Formula & Symmetry & Case & lab value & Method & Remark & Result \\
\hline
InAl$_3$P$_2$As$_2$ & R3m & at p = 4 GPa & - & HSE & - & volume 21.9 Å³ per atom \\
Ba$_2$MgTe$_2$Cl$_2$ & I4/mmm & - & - & r²SCAN & - & volume 36.4 Å³ per atom \\
Mg$_2$PdNi & P4/mmm & - & - & vdW-DF2 & doubtful: it relaxed to a cell whose proportions differ from the given one's by over 8%; without LO-TO splitting & top optical phonon 280 cm⁻¹ \\
TaNb$_2$Au$_6$ & R-3m & at p = 8 GPa & - & r2SCAN+SOC & - & volume 16.5 Å³ per atom \\
CaAu$_4$Ag$_2$ & I4/mmm & - & - & HSE & - & computed band gap 0.00 eV \\
Fe$_3$Ge & Fm-3m & -2.4% [111] uniaxial strain & Fe3Ge (Fm-3m): a = 5.77 Å (nanostructure, HAADF-STEM) & r²SCAN & - & lattice constant a 5.736 Å; density 8.459 g/cm³; mean distance to the nearest neighbour 2.429 Å; shortest distance from Fe to its first shell of neighbours 2.427 Å; longest distance from Fe to its first shell of neighbours 2.502 Å; mean transverse strain 0.757 % \\
Zr$_6$CN$_5$ & P-31m & - & - & rSCAN & - & energy of formation -1.79 eV per atom \\
Ge$_2$TeSe$_4$S$_2$ & C2 & lattice parameters set to Sn$_2$TeSe$_4$S$_2$ values & - & HSE & - & computed band gap 0.55 eV \\
TiMo5 & Cmmm & on the lattice of VMo5 & - & PET-OMat-S (machine-learned potential) & - & lowest optical phonon at the zone centre (negative if imaginary) 187.0 cm⁻¹ \\
InScSeTe$_2$ & R-3m & - & - & rVV10 & - & computed band gap 0.00 eV \\
Na$_2$MgSnSe$_4$ & I-4 & at p = 1 GPa & - & PET-OMAD-S (machine-learned potential) & doubtful: it relaxed to a cell whose proportions differ from the given one's by over 8% & volume 27.1 Å³ per atom \\
In$_3$Te$_4$ & R-3m & +1.5% [1-100] uniaxial strain & - & HSE06+D3(BJ) & - & density of states within about 0.2 eV of the Fermi level 0.175 states/eV per atom; energy relative to the unstrained cell 1.319 meV/atom; uniaxial stress, positive in tension 0.948 GPa \\
RhPt & P4/mmm & - & - & GGA-PBEsol & - & lowest optical phonon at the zone centre (negative if imaginary) 165.2 cm⁻¹ \\
NaCaCoH6 & F-43m & - & - & GW (G0W0 from HSE06) & - & computed band gap 4.57 eV \\
Mg$_2$La$_3$In & P4/mmm & - & - & r²SCAN & doubtful: the average over energy may be far from the value at the Fermi level itself, and can even change the other way & density of states within about 0.2 eV of the Fermi level 1.154 states/eV per atom \\
Ba$_2$MgAlBO$_6$ & R3m & - & - & LMBJ & - & mean electron mass 0.57 electron masses \\